β-gallium(III) selenide [Cc, No. 9], ε_biax = -0.5% in the (100) plane by PBE -> longest distance from Se to its first shell of neighbours 2.509 Å, strain normal to the (100) plane 0.188 %
ZnCd₂S₂Se [Imm2, No. 44], ε_biax = -0.8% in the (010) plane by HSE06@PBE -> calculated smallest direct gap 1.745 eV
YSc₄N₅ [I4/mmm, No. 139] by PET-OMat-S (machine-learned potential) -> volume 12.2 Å³ per atom
PdHfGe [P4/nmm, No. 129] by vdW-DF-cx -> calculated band gap 0.00 eV
NbSnS2Se2, sheet, on the lattice of VSnS2Se2 by LDA -> mean distance to the nearest neighbour 2.489 Å, height between the outermost atoms 3.179 Å, mean distance from the Nb site to its 6 nearest neighbours 2.504 Å
wurtzite InSb [P63mc] by PET-OMAD-S (machine-learned potential) -> volume 34.6 Å³ per atom [experimental value: InSb (F-43m): volume = 33.98 Å³/atom (diffraction)]
Cu₅In₃O₄ [Pm, No. 6], P = 1.5 GPa by LDA -> calculated smallest direct gap 0.180 eV
SnHf₃O₈ [P-4m2, No. 115] by PBEsol -> volume 11.0 Å³ per atom
titanium [Im-3m, No. 229] by PBEsol -> density of states within about 0.2 eV of the Fermi level 2.157 states/eV per atom, mean Fermi velocity 3.125 10⁵ m/s
TiMo2Si2C5 [R3m], +3% uniaxial strain along [1-100] by PBE -> density of states within about 0.2 eV of the Fermi level 0.416 states/eV per atom, energy relative to the unstrained cell 7.848 meV/atom, uniaxial stress, positive in tension 7.184 GPa
3C-SiC [F-43m], +2% biaxial strain in the (001) plane by PBEsol -> energy relative to the unstrained cell 10.59 meV/atom, mean in-plane stress, positive in tension 8.032 GPa
W₂SeTe₃ [P2₁/m, No. 11] by r²SCAN+D3(BJ) -> density of states within about 0.4 eV of the Fermi level 0.218 states/eV per atom
MoWS₄, 2D slab, uniaxial strain of +1% in the sheet plane, transverse to the shortest primitive vector by PBEsol -> transverse strain in the plane -0.209 %
LuCsC₂O₆ [C2/c, No. 15] by PBEsol -> lowest optical phonon at the zone centre (negative if imaginary) 32.18 cm⁻¹, mean electronic relative permittivity 2.851, long-wavelength refractive index (mean over directions) 1.688
ZrSiO4 [Cmmm] by PBEsol (remark: without LO-TO splitting) -> top optical phonon 832 cm⁻¹ [experimental value: ZrSiO4 (zircon, tetragonal, I41/amd): highest zone-centre phonon = 1008 cm⁻¹ (Raman spectroscopy)]
PtTiRb₄Br₁₂ [P-3m1, No. 164], ε_biax = -0.8% in the (0001) plane by CHGNet 0.3.0+D3(BJ) (machine-learned potential) -> volume 30.3 Å³ per atom
VGaS₂Se₂ [Pm, No. 6], +2.4% shear deformation between [001] and [010] by PBE+D3(BJ) (remark: doubtful) -> largest spin moment on one atom 0.335 μB
Ti₃PbSr₂O₉ [P4/mmm, No. 123], ε_biax = +0.5% in the (001) plane by PBE -> volume 12.4 Å³ per atom
CsRb3H4 [Pm-3m], -0.75% uniaxial strain along [110] by HSE06@PBE -> calculated band gap 3.36 eV
Hf2ZrTi2N5 [Imm2], +3% biaxial strain in the (001) plane by PBEsol -> density of states within about 0.2 eV of the Fermi level 0.382 states/eV per atom, energy relative to the unstrained cell 30.25 meV/atom, mean in-plane stress, positive in tension 14.60 GPa
Li₄RbCsCl₆ [C2/m, No. 12], ε_biax = +1% in the (001) plane by SevenNet-l3i5 (machine-learned potential) -> energy relative to the unstrained cell 0.673 meV/atom, mean in-plane stress, positive in tension 0.431 GPa
HgCd₄S₅ [Imm2, No. 44] by PBEsol -> lowest optical phonon at the zone centre (negative if imaginary) 28.00 cm⁻¹
NbBGe₂ [R3m, No. 160], P = 15 GPa by PBEsol -> volume 13.7 Å³ per atom
GaInO₃ [Cm, No. 8], ε_biax = -1.5% in the (100) plane by MACE-MPA-0 (machine-learned potential) -> energy relative to the unstrained cell 2.718 meV/atom, mean in-plane stress, positive in tension -2.255 GPa
Ni₂PtCo₉ [P4/mmm, No. 123], ε_biax = +3% in the (001) plane by PET-OMat-S (machine-learned potential) -> energy relative to the unstrained cell 12.68 meV/atom, mean in-plane stress, positive in tension 5.626 GPa
AgBiV2O7 [C2] by PBEsol -> calculated band gap 1.69 eV
molysite (ferric chloride) [R-3, No. 148] by rVV10 -> lattice constant a 6.120 Å, lattice constant c 16.91 Å, density 2.946 g/cm³, mean distance to the nearest neighbour 2.350 Å [experimental value: a = 6.06, c = 17.41 Å (298 K), density = 2.898 g/cm³ (298 K)]
Pd₂ThH₂ [P6/mmm, No. 191], lattice fixed to that of ThNi₂H₂ by LDA -> density of states within about 0.2 eV of the Fermi level 0.353 states/eV per atom
TiSnS4 [Imma], +0.5% uniaxial strain along [010] by SevenNet-l3i5 (machine-learned potential) -> energy relative to the unstrained cell 0.086 meV/atom, uniaxial stress, positive in tension 0.239 GPa
TiZrN₂ [R-3m, No. 166], ε_biax = +1.5% in the (0001) plane by PBEsol -> density of states within about 0.2 eV of the Fermi level 0.363 states/eV per atom, energy relative to the unstrained cell 6.753 meV/atom, mean in-plane stress, positive in tension 6.830 GPa
GaInN₂ [P3m1, No. 156] by PBE0 -> calculated smallest direct gap 2.149 eV [experimental value: In0.5Ga0.5N (alloy, wurtzite, P63mc): band gap = 1.75 eV (film, 295 K, optical absorption)]
ScYN₂ [Imma, No. 74] by LDA (remark: doubtful: it includes the strain energy of another functional's geometry) -> energy relative to the P4/mmm order -18.76 meV/atom